{"compound": "Ge₂SSe", "space_group": "P2₁/m", "method": "GLLB-SC", "electron effective mass [m_e]": 0.27}
{"compound": "NiN₆H₁₂O₄", "space_group": "C2/m", "system": "+3.6% uniaxial strain parallel to [010]", "method": "LDA", "computed band gap [eV]": 0.9}
{"compound": "tantalum niobium nitride TaNbN₂", "space_group": "P3m1", "method": "r2SCAN", "density of states within about 0.2 eV of the Fermi level [states/eV per atom]": 0.226, "mean Fermi velocity [10⁵ m/s]": 3.355}
{"compound": "Fe-Co compound Fe₅Co₃", "space_group": "C2/m", "system": "+1.2% equibiaxial strain in (001)", "method": "PBEsol", "density of states within about 0.2 eV of the Fermi level [states/eV per atom]": 0.718, "spin polarisation near the Fermi level [%]": -44.77, "largest spin moment on one atom [μB]": 2.547, "mean in-plane stress, positive in tension [GPa]": 4.656}
{"compound": "Ir-Co compound IrCo₅", "space_group": "C2/m", "method": "PBEsol", "lattice constant a [Å]": 8.292, "lattice constant b [Å]": 2.537, "lattice constant c [Å]": 6.976, "density [g/cm³]": 12.14, "mean distance to the nearest neighbour [Å]": 2.445, "β of the conventional cell [°]": 114.8}
{"compound": "L12 Pt₃Ni", "space_group": "Pm3̄m", "system": "-0.5% equibiaxial strain in (001)", "method": "PBE", "magnetic moment [μB/atom]": 0.0}
{"compound": "lithium lead silicide LiPbSi", "space_group": "P6₃/mmc", "system": "cell parameters taken from LiPbGe", "method": "PBEsol", "mean distance to the nearest neighbour [Å]": 2.942, "mean distance from the Si site to its 11 nearest neighbours [Å]": 3.124}
{"compound": "In₂GeSiO₇", "space_group": "Cm", "system": "-1.5% equibiaxial strain in (100)", "method": "PBE", "remark": "without LO-TO splitting", "highest zone-center phonon [cm-1]": 1041}
{"compound": "Ti-Co compound TiCo", "space_group": "Pm3̄m", "method": "PET-OMat-S (machine-learned potential)", "remark": "not the ground state", "bulk modulus [GPa]": 146, "expt.": "bulk modulus 154 GPa"}
{"compound": "barium strontium titanium oxide Ba₂SrTi₃O₉", "space_group": "Cmmm", "system": "+0.8% uniaxial strain parallel to [100]", "method": "SevenNet-l3i5 (machine-learned potential)", "volume [Å³/atom]": 13}
{"compound": "body-centered cubic Ni", "method": "PBE", "density of states within about 0.2 eV of the Fermi level [states/eV per atom]": 1.583, "mean Fermi velocity [10⁵ m/s]": 2.783, "spin polarisation near the Fermi level [%]": -62.72, "largest spin moment on one atom [μB]": 0.585, "expt.": "Ni (fcc, Fm-3m): ordered moment 0.6 μB (for Ni, 0 K, neutron diffraction)"}
{"compound": "A-type La₂O₃", "method": "HSEsol", "computed smallest direct gap [eV]": 5.408, "expt.": "La2O3 (C-form, Ia-3): optical gap 5.6 eV (film, onset of strong absorption, UV absorption edge)"}